DFT results

| Formula | Space group | Case | Theory | Remark | Result | lab value |
|---|---|---|---|---|---|---|
| (11-20) ordered In0.5Ga0.5P surface | P3m1, no. 156 | film thickness 4.0 Å | LDA | - | ionization energy 5.86 eV | - |
| (11-20) strontium disilicide surface | R-3m, no. 166 | film thickness 5.8 Å | PBEsol | - | mean distance to the nearest neighbour 2.540 Å; distance between the film's outermost nuclei 3.843 Å; shortest distance between two atoms 2.317 Å | - |
| Pb6SnS7 | R-3m | - | PET-MAD-S 1.6 (machine-learned potential) | - | formation energy -0.67 eV per atom | - |
| ordered Si0.25Ge0.75 | P-4m2, no. 115 | - | PBEsol | doubtful | energy of mixing from Ge and Si in the Fd-3m structure 9.705 meV/atom | - |
| TaMoSe3Te | P3m1 | P substituting for Te, 1 in 4 | rev-vdW-DF2 | - | lattice constant a 3.405 Å; lattice constant c 13.22 Å; mean distance from the doped site to its 3 nearest neighbours 2.444 Å; change in volume per atom -1.578 % | - |
| (11-20) indium mononitride surface | - | film thickness 5.4 Å | HSEsol | - | electron affinity 4.71 eV | InN (P63mc): electron affinity 5.7 eV |
| VKSe2 | C2/c, no. 15 | - | optB88-vdW | - | volume 28.0 Å³ per atom | - |
| W2MoS3Se3 | Cm | sheet, 2 layers | rev-vdW-DF2 | - | hole mass (harmonic mean over directions) 1.211 m_e | - |
| Ni3Fe2 | R-3m, no. 166 | Mn substitutional on Ni (MnNi) (next to 12 Ni), doped with 4.76% manganese | PBE | - | lattice constant a 2.514 Å; lattice constant c 31.06 Å; mean distance from the doped site to its 12 nearest neighbours 2.530 Å; change in volume per atom 0.581 % | - |
| Mg2Cs2Br3I3 | P-6m2, no. 187 | - | HSE06 | - | calculated widest gap near the Fermi level 4.667 eV; calculated gap between filled and empty levels 4.667 eV | - |
| mercury(II) sulfate | Pmn2_1, no. 31 | - | SevenNet-l3i5 (machine-learned potential) | - | volume 13.7 Å³ per atom | volume 12.65 Å³/atom (diffraction) |
| (010) Ti3CN2 surface | Immm, no. 71 | film thickness 6.3 Å | PBEsol | - | density of states within about 0.2 eV of the Fermi level 0.305 states/eV per atom | - |
| (100) ZrHf5N6 surface | C2/m, no. 12 | film thickness 9.7 Å | PBE | - | mean distance to the nearest neighbour 2.206 Å; distance between the film's outermost nuclei 7.959 Å; shortest distance between two atoms 2.120 Å | - |
| NiSi2 | Fm-3m | Pd substituting for Ni, 1 in 8 | PBE | - | density of states within about 0.4 eV of the Fermi level 0.309 states/eV per atom | - |
| HfO2 | P42/nmc | Si substituting for Hf, under +3% of biaxial strain in the (001) plane, 25% Si | PBE0@PBE | - | calculated widest gap near the Fermi level 6.440 eV; calculated gap between filled and empty levels 6.440 eV | undoped HfO2 (monoclinic, P21/c): band gap 5.7 eV |
| Mg2CdZnO4 | R3m | (11-20) surface, 6.2 Å film | PBE+D3(BJ) | - | ionization energy 5.10 eV | - |
| Al | Fm-3m | (001) surface, 10.0 Å film | MS2 | - | work function 4.31 eV | work function 4.41 eV (fcc, (001) face) |
| (100) calcium diantimonide surface | Cmcm, no. 63 | film thickness 11.4 Å | PBEsol | - | density of states within about 0.2 eV of the Fermi level 0.469 states/eV per atom | - |
| wurtzite-stannite copper cadmium germanium sulfide | - | Br substitutional on S (BrS) (site 2 of 3), doped with 12.5% bromine | PBEsol | doubtful: the moment doesn't fit the electron count, so bands are partly filled on this k-mesh | calculated gap between filled and empty levels 0.000 eV | - |
| rocksalt nickel monohydride | - | - | MACE-MPA-0 (machine-learned potential) | - | formation energy -0.09 eV per atom | formation enthalpy -4.4 kJ/mol |
| ordered Cd0.5Zn0.5S | R3m, no. 160 | - | HSE03 | - | calculated band gap 2.17 eV | - |
| rocksalt tantalum(IV) carbide | Fm-3m, no. 225 | neutral C vacancy defect (VC), 32-atom simulation cell | PBE | - | density of states within about 0.4 eV of the Fermi level 0.323 states/eV per atom | - |
| Cd3F2Br2Cl2 | Fmmm | - | PBEsol | - | mean electronic relative permittivity 3.152 | - |
| Bi8O8TeSe3 | C2/m, no. 12 | - | PBEsol | - | volume 18.6 Å³ per atom | - |